First-principles data

SrCa2Ga4 [Immm] (+1.2% biaxial strain in the (001) plane) was studied in r2SCAN, where its lattice parameter a equals 4.299 Å, its b equals 4.680 Å, its lattice parameter c equals 18.49 Å, its mass density equals 3.988 g/cc, its nearest-neighbor distance averaged over all atoms equals 2.841 Å and its strain along the (001) plane normal equals -0.687 %.
Within r2SCAN, AlB₅N₆ [#156] (+2.25% biaxial strain in the (0001) plane) is found to have a lattice parameter a of 2.704 Å, a lattice parameter c of 13.10 Å, a mass density of 3.305 g/cc, a nearest-neighbor distance averaged over all atoms of 1.577 Å, a shortest bond length from N to its first coordination sphere of 1.527 Å and a longest N–neighbour distance in the first coordination sphere of 1.651 Å.
Within r2SCAN, Zn₃Pt₂Sr [#191] is found to have a lattice parameter a of 5.573 Å, a lattice parameter c of 4.090 Å, a mass density of 10.18 g/cc, a nearest-neighbor distance averaged over all atoms of 2.704 Å, a shortest bond length from Zn to its first coordination sphere of 2.602 Å and a longest Zn–neighbour distance in the first coordination sphere of 2.786 Å.
scheelite-type yttrium orthovanadate [#88] was studied in PBEsol, where its lattice parameter a equals 5.005 Å, its lattice parameter c equals 11.13 Å, its mass density equals 4.855 g/cc and its nearest-neighbor distance averaged over all atoms equals 1.825 Å. In experiments on YVO4 (I41/a), a = 5.04, c = 11.24 Å (powder, X-ray diffraction). In experiments on YVO4 (I41/amd), the density is 4.22 g/cm³ (298 K).
Mg₅BaP₄ [#164] was studied in r2SCAN, where its lattice parameter a equals 4.255 Å, its lattice parameter c equals 14.15 Å, its mass density equals 2.864 g/cc, its nearest-neighbor distance averaged over all atoms equals 2.673 Å, its shortest bond length from P to its first coordination sphere equals 2.570 Å and its longest P–neighbour distance in the first coordination sphere equals 2.889 Å.
Within r2SCAN, ZnCdMg₂Se₂S₂ [#5] is found to have a lattice parameter a of 12.80 Å, a b of 5.809 Å, a lattice parameter c of 5.805 Å, a mass density of 3.857 g/cc, a nearest-neighbor distance averaged over all atoms of 2.429 Å and a β (conventional cell) of 116.5 deg.
Sn₂Sb₂Se₅ [#8] was studied in r2SCAN, where its lattice parameter a equals 13.23 Å, its b equals 5.858 Å, its lattice parameter c equals 9.330 Å, its mass density equals 5.625 g/cc, its nearest-neighbor distance averaged over all atoms equals 2.760 Å and its β (conventional cell) equals 134.4 deg.
Bi₂Ti₄Sb₅As [#38] (+2.4% biaxial strain in the (010) plane) was studied in r2SCAN, where its lattice parameter a equals 5.981 Å, its b equals 9.344 Å, its lattice parameter c equals 9.652 Å, its mass density equals 7.961 g/cc, its nearest-neighbor distance averaged over all atoms equals 2.873 Å and its shortest bond length from Bi to its first coordination sphere equals 2.880 Å.
Within r2SCAN, Ta3Nb2 [I4/mmm] is found to have a lattice parameter a of 3.307 Å, a lattice parameter c of 16.51 Å, a mass density of 13.40 g/cc and a nearest-neighbor distance averaged over all atoms of 2.858 Å.
Within r2SCAN, Fr6Se2IBr [P-6m2] (-2% biaxial strain in the (0001) plane) is found to have a lattice parameter a of 8.524 Å, a lattice parameter c of 9.222 Å, a mass density of 4.873 g/cc, a nearest-neighbor distance averaged over all atoms of 3.595 Å, a shortest bond length from Br to its first coordination sphere of 4.262 Å and a longest Br–neighbour distance in the first coordination sphere of 4.262 Å.
Within r2SCAN, Ge5Si [P3m1] is found to have a lattice parameter a of 3.982 Å, a lattice parameter c of 9.755 Å, a mass density of 4.851 g/cc and a nearest-neighbor distance averaged over all atoms of 2.427 Å.
Within r2SCAN, PdNb₃ [#65] is found to have a lattice parameter a of 3.420 Å, a b of 4.415 Å, a lattice parameter c of 9.057 Å, a mass density of 9.353 g/cc, a nearest-neighbor distance averaged over all atoms of 2.772 Å and a mean separation ⟨d⟩ between niobium and its 14 closest neighbors of 3.014 Å.
Within r2SCAN, lithium peroxide (LiO) [#12] (-1.2% uniaxial strain along [010]) is found to have a lattice parameter a of 5.645 Å, a b of 3.435 Å, a lattice parameter c of 3.874 Å, a mass density of 2.192 g/cc, a nearest-neighbor distance averaged over all atoms of 1.726 Å and a shortest bond length from O to its first coordination sphere of 1.515 Å. Measurements on unstrained LiO (P63/mmc) find a density of 2.31 g/cm³.
Sn2S3Se [Ima2] (-1% biaxial strain in the (001) plane) was studied in r2SCAN, where its lattice parameter a equals 7.457 Å, its b equals 10.44 Å, its lattice parameter c equals 7.456 Å, its mass density equals 4.721 g/cc, its nearest-neighbor distance averaged over all atoms equals 2.592 Å and its shortest bond length from S to its first coordination sphere equals 2.573 Å.
Within HSE06, cubic boron arsenide is found to have a lattice parameter a of 4.772 Å, a mass density of 5.242 g/cc, a nearest-neighbor distance averaged over all atoms of 2.066 Å and a mean separation ⟨d⟩ between arsenic and its 4 closest neighbors of 2.066 Å. Experiment gives it a = 4.777 Å and a density of 5.22 g/cm³.
GeSiC₂ [#115] (at 5 GPa) was studied in r2SCAN, where its lattice parameter a equals 3.133 Å, its lattice parameter c equals 4.423 Å, its mass density equals 4.772 g/cc, its nearest-neighbor distance averaged over all atoms equals 1.900 Å, its shortest bond length from Ge to its first coordination sphere equals 1.954 Å and its longest Ge–neighbour distance in the first coordination sphere equals 1.954 Å.